formula, space group, system, method, remark, cell volume per atom [Å³/atom], measured
tetragonal magnesium manganese sulfide MgMnS2, P-4m2, -, DFT (LDA), -, 20.7, -
tetragonal LaAlO3 (lanthanum aluminate), I4/mcm, biaxially strained by +2% in the (001) plane, PET-MAD-S 1.6+D3(BJ) (machine-learned potential), -, 11.0, unstrained LaAlO3 (Pm-3m): volume 11.08 Å³/atom (diffraction)
monoclinic magnesium cadmium zinc telluride MgCd4ZnTe6, Cm, biaxially strained by -0.5% in the (001) plane, DFT-PBE, -, 34.6, -
orthorhombic Mn-Fe-Co compound Mn2FeCo, Pmmm, biaxially strained by +0.5% in the (001) plane, SevenNet-l3i5 (machine-learned potential), doubtful: it relaxed to a cell whose proportions differ from the given one's by over 8%, 10.7, -